Calculated properties

When TiSiO4 (titanium orthosilicate) in P6_3mc is calculated with DFT-r2SCAN, the unit-cell parameter a is 5.588 Å, the lattice parameter c is 9.105 Å, the theoretical density is 1.887 g/cm^3 and the mean distance to the closest neighbouring atom is 1.649 Å.
When LaPtGaN in P4/nmm is calculated with optB88-vdW, the mean density of states in a window of roughly ±0.2 eV centred on E_F is 0.316 states/eV per atom.
We ran DFT-PBEsol on TiN (titanium mononitride) in Pm-3m and found that its cell volume per atom is 11 A^3/atom. Measurements on TiN (Fm-3m) find a volume of 9.51 Å³/atom (diffraction).
We ran DFT-HSE06 on FrK2F3 in P-3m1 (-1.2% uniaxial strain along [0001]) (remark: without LO-TO splitting) and found that its highest Γ-point phonon frequency is 264 cm-1.
We ran DFT-r2SCAN on Cd2Ge2AsP3 in C2 and found that its cell volume per atom is 23 A^3/atom.
When Ti6Ga2C in P4/mmm is calculated with DFT-PBEsol, the mean density of states in a window of roughly ±0.2 eV centred on E_F is 1.019 states/eV per atom.
We ran DFT (LDA) on Li2H4O2BrI in Pmm2 and found that its lowest zone-centre optic mode frequency (negative when imaginary) is 49.41 cm-1, its average ε_∞ is 3.410 and its long-wavelength refractive index n_∞ averaged over polarisation directions is 1.847.
When K2MgGeSe2S2 in C2 is calculated with vdW-DF2, the cell volume per atom is 28 A^3/atom.
We ran DFT-HSE06 on MgNi2P2 in I4/mmm (remark: doubtful: it includes the strain energy of another functional's geometry) and found that its formation energy is -0.6 eV per atom.
We ran HSE06+D3 on LaHI2 in R3m and found that its cell volume per atom is 31 A^3/atom.
When MoSi5C6 in P3m1 is calculated with WC, the mean density of states in a window of roughly ±0.4 eV centred on E_F is 0.186 states/eV per atom.
We ran DFT-PBEsol on Pt3Ag in P-6m2 and found that its cell volume per atom is 15 A^3/atom. In the lab, Pt3Ag (Pm-3m) shows a volume of 14.83 Å³/atom (diffraction).
When Si3C in P-3m1 is calculated with CHGNet 0.3.0 (machine-learned potential) (remark: doubtful: it relaxed to a cell whose proportions differ from the given one's by over 8%), the cell volume per atom is 14 A^3/atom.
We ran optB88-vdW on B2NP in P3m1 (+1% biaxial strain in the (10-10) plane) and found that its computed minimum direct band gap is 0.886 eV.
When ordered Na0.5Li0.5O in P6_3/mmc is calculated with r²SCAN-L, the conduction-band effective mass is 0.63 m_0.
We ran RPA@r²SCAN on IrSn2 in Fm-3m and found that its formation energy is -0.3 eV per atom.
We ran LAK on Pb3Ge3Si2 in Pmm2 and found that its mean density of states in a window of roughly ±0.2 eV centred on E_F is 0.121 states/eV per atom.
When WCu2Al in P4mm is calculated with DFT-r2SCAN, the mean density of states in a window of roughly ±0.2 eV centred on E_F is 0.366 states/eV per atom, the average v_F is 5.416 10⁵ m/s, the direction-averaged ω_p is 5.086 eV, the unscreened plasma energy in the basal plane is 5.444 eV, the bare c-axis plasma frequency ω_p,c is 4.282 eV and the mean ρ_0 × λ over crystal directions is 12.31 10⁻¹⁶ Ω m².
When Pt7Au in Fm-3m is calculated with PET-OMat-S (machine-learned potential), the G_VRH is 44.34 GPa, the aggregate Young's modulus Y (VRH) is 125.1 GPa, the C11 is 265.3 GPa, the C12 is 218.5 GPa, the C44 is 67.94 GPa and the ν_VRH is 0.411.
When alpha-vanadia in Pmmn (+0.75% shear strain between [010] and [100]) is calculated with DFT-r2SCAN, the mean distance to the closest neighbouring atom is 1.686 Å and the first-shell V bond distance (max.) is 2.028 Å.
When Ba2CrSbO6 in Fm-3m (+1.5% biaxial strain in the (111) plane, other dimensions held) is calculated with DFT-HSE06, the lowest zone-centre optic mode frequency (negative when imaginary) is 121.2 cm-1.
When BeZn2CdSeTe3 in Pm (at 8 GPa) is calculated with HSE12, the computed minimum direct band gap is 2.317 eV.
We ran DFT-HSE06 on Fe2Si (diiron silicide) in P-3m1 (+0.75% shear strain between [0001] and [11-20]) and found that its mean density of states in a window of roughly ±0.2 eV centred on E_F is 0.385 states/eV per atom, its spin polarization ratio near the Fermi energy is -45.05 % and its largest local magnetic moment (spin contribution) is 3.094 Bohr magnetons.
When Bi2O2Se (bismuth oxyselenide) in I4/mmm (at 7.5 GPa) is calculated with DFT-r2SCAN, the cell volume per atom is 17 A^3/atom. Experimentally, Bi2O2Se (I4/mmm) at ambient pressure has a volume of 18.49 Å³/atom (diffraction).
When Fe3PbSb2 in P-6m2 is calculated with DFT-PBEsol, the incompressibility is 90 GPa.
When NaLi3Cl3Br in Pm-3m is calculated with DFT-r2SCAN, the highest zone-center phonon frequency of the computed cell is 254.9 cm-1 and the energy relative to the composition-weighted average of Li4Cl3Br and Na4Cl3Br in their Pm-3m forms is 15.67 meV per atom.
When Hg2Mg3S2Te3 in R3m is calculated with PET-OMat-S (machine-learned potential), the lowest zone-centre optic mode frequency (negative when imaginary) is 14.42 cm-1.
We ran MACE-MPA-0 (machine-learned potential) on Na2CdSTe in P3m1 and found that its G_VRH is 11.40 GPa, its aggregate Young's modulus Y (VRH) is 29.54 GPa, its C11 is 49.47 GPa, its C12 is 25.48 GPa, its C13 is 12.54 GPa and its C33 is 29.51 GPa.
We ran DFT-PBEsol on LiRh2Al in Fm-3m and found that its cell volume per atom is 13 A^3/atom.
When Heusler MnRh2Sn in Fm-3m is calculated with optPBE-vdW, the net magnetic moment μ is 1.2 μB/atom. In experiments on MnRh2Sn (Fm-3m), the saturation moment per atom is 0.775 μB (L21, spontaneous magnetisation at 4.2 or 5 K).
We ran MACE-MPA-0+D3(BJ) (machine-learned potential) on InGa5Sb6 in P3m1 and found that its incompressibility is 52 GPa.
When Cu2GaAlSe4 in I-42m is calculated with DFT-r2SCAN, the formation energy is -0.7 eV per atom.